ScYCS (#186) by DFT-r2SCAN => volume 17 Å³/atom
Ta2Si (I4/mcm), +2.4% uniaxial strain along [110] by DFT-r2SCAN => lattice constant a 6.229 Å, lattice constant c 5.012 Å, density 13.33 g/cm³, mean distance to the nearest neighbour 2.599 Å, shortest distance from Si to its first shell of neighbours 2.506 Å, longest distance from Si to its first shell of neighbours 2.666 Å [measured: unstrained Ta2Si (tetragonal, I4/mcm): a = 6.157 Å, density 13.54 g/cm³ (X-ray density)]
C₈H₂₄In₂N₂ (#14) by vdW-DF3-opt1 => volume 9 Å³/atom
Hf₃Te₂Se (#155) by DFT-r2SCAN => formation energy -0.9 eV/atom
PbZrO3 (Amm2), -0.75% uniaxial strain along [001] by DFT-HSE06 => longest distance from Zr to its first shell of neighbours 2.205 Å, mean transverse strain 0.180 %
Cd3SbBr3 (Pm), on the lattice of Cd3SbI3 by DFT-r2SCAN => shear modulus (Hill average) 6.50 GPa, Young's modulus (Hill average) 16.74 GPa, Poisson's ratio (Hill average) 0.288, longitudinal speed of sound in a polycrystal 2.341 km/s, transverse speed of sound in a polycrystal 1.277 km/s
AlCu₄Pt₂ (#12), same cell size and shape as Co₂Cu₄Al by DFT-PBEsol => density of states within about 0.2 eV of the Fermi level 0.328 states/eV per atom
Sc3GeN2 (P63/mmc) by DFT-r2SCAN => density of states within about 0.4 eV of the Fermi level 0.198 states/eV per atom
Al₃B₄N₇ (#160), uniaxial strain ε = -1% along [11-20] by PET-MAD-S 1.6 (machine-learned potential) => volume 8 Å³/atom
Cu₂Te₃ (#166) by r²SCAN+D3(BJ) => volume 22 Å³/atom
RhNi3Al4 (P4/mmm) by SevenNet-0 (machine-learned potential) => shear modulus (Hill average) 31.63 GPa, Young's modulus (Hill average) 89.09 GPa, elastic constant C11 177.7 GPa, elastic constant C12 155.9 GPa, elastic constant C13 152.4 GPa, elastic constant C33 180.9 GPa
YLaH₂I₄ (#12) by HSE06+D3(BJ) => theoretical smallest direct gap 3.833 eV, hole mass (harmonic mean over directions) 1.518 m_e
ordered Cd₀.₃₇₅Hg₀.₆₂₅O (#1) by PET-OMat-S+D3(BJ) (machine-learned potential) => volume 15 Å³/atom
CoSr₃C₃P₂N (#6) by DFT-r2SCAN => formation energy -0.5 eV/atom
CuV2O6 (P-1), +1% uniaxial strain along [001] by HISS => largest spin moment on one atom 0.801 μB [measured: unstrained CuV2O6 (triclinic, P-1): ordered moment 0.7 μB (for Cu, 0 K, powder neutron diffraction with NMR extrapolation)]
MnNi10 (C2/m), +2.4% uniaxial strain along [010] by DFT-PBEsol => volume 11 Å³/atom